K4PdSe4S (space group Pmm2, #25) by HSE06 → theoretical VBM–CBM gap 1.53 eV
CsRbTc2Cl6 (space group Fm-3m, #225) by r²SCAN+rVV10 → theoretical VBM–CBM gap 1.74 eV
MgMnF6 (space group R-3, #148) by r²SCAN+U → theoretical VBM–CBM gap 3.56 eV
LiCoSe (space group Pmma, #51) by r2SCAN → theoretical VBM–CBM gap 0.00 eV
Na2PtP2 (space group P21/c, #14) by HSE06 → theoretical VBM–CBM gap 0.78 eV
LiOsO2F2 (space group P2/c, #13) by r2SCAN → theoretical VBM–CBM gap 1.49 eV
HgSe2 (space group C2/m, #12) by HSE06 → theoretical VBM–CBM gap 0.75 eV
Li5AlS4 (space group P21/m, #11) by DD-r²SCANH → theoretical VBM–CBM gap 5.71 eV
RbCdIn2P3 (space group P42/mmc, #131) by an optimally tuned hybrid with spin-orbit coupling → theoretical VBM–CBM gap 0.78 eV
Cu2Mn3O8 (space group C2/m, #12) by r2SCAN → theoretical VBM–CBM gap 0.00 eV
V3Mo2GaC4 (space group P63/mmc) by r2SCAN → theoretical VBM–CBM gap 0.00 eV
TiVO4 (space group Cmmm, #65) by HSE06 → theoretical VBM–CBM gap 1.99 eV
KVF6 (space group P-31c, #163) by r2SCAN → theoretical VBM–CBM gap 3.71 eV
CsSb(PO4)2 (space group P-3, #147) by HSE06 → theoretical VBM–CBM gap 5.35 eV
NaLi3Rh2Bi2 (space group P-4m2) by r2SCAN → theoretical VBM–CBM gap 0.00 eV
Na2MnH2O (space group R3m, #160) by r2SCAN → theoretical VBM–CBM gap 2.51 eV
Ca2Al2O5 (space group Pmc21, #26) by DD-r²SCANH → theoretical VBM–CBM gap 6.72 eV
Ag2BrCl3 (space group R-3m) by DD-RSH-CAM with spin-orbit coupling → theoretical VBM–CBM gap 2.74 eV
LiScO (space group P4/nmm, #129) by vdW-DF3-opt2 → theoretical VBM–CBM gap 0.00 eV
NaLuCr2O8 (space group I-4, #82) by r2SCAN → theoretical VBM–CBM gap 2.14 eV
Rb2Al2H3 (space group C2/m) by r2SCAN → theoretical VBM–CBM gap 0.63 eV
TaBO4 (space group I41/amd) by DD-r²SCANH with spin-orbit coupling → theoretical VBM–CBM gap 5.96 eV
FeSbO4 (space group I41md, #109) by r2SCAN → theoretical VBM–CBM gap 1.19 eV
LiLa(CN2)2 (space group P21/m, #11) by r2SCAN → theoretical VBM–CBM gap 3.50 eV
NaBr2 (space group C2/m, #12) by HSE06 → theoretical VBM–CBM gap 2.96 eV
WTe2 (space group P63mc, #186) by HSE06 → theoretical VBM–CBM gap 1.43 eV [experiment: WTe2 (1T' monolayer, Pmn21): band gap 0.06 eV (monolayer, film, ARPES)]
Cs2ScInBr6 (space group Fm-3m, #225) by G0W0 with spin-orbit coupling → theoretical VBM–CBM gap 4.10 eV
RbAuBr6 (space group F-43m) by HSE06 → theoretical VBM–CBM gap 0.45 eV
K3InBrCl3 (space group Pm-3m, #221) by HSE06 → theoretical VBM–CBM gap 3.14 eV
beta-Ag3VO4 by an optimally tuned hybrid with spin-orbit coupling → theoretical VBM–CBM gap 2.96 eV
Ag3FeCl6 (space group P-31c, #163) by r²SCAN+rVV10 → theoretical VBM–CBM gap 0.84 eV
Zr2CS (space group R3m) by r2SCAN → theoretical VBM–CBM gap 0.00 eV [experiment: Zr2CS (211 MAX phase, hexagonal, P63/mmc): band gap 0 eV (metallic, no gap)]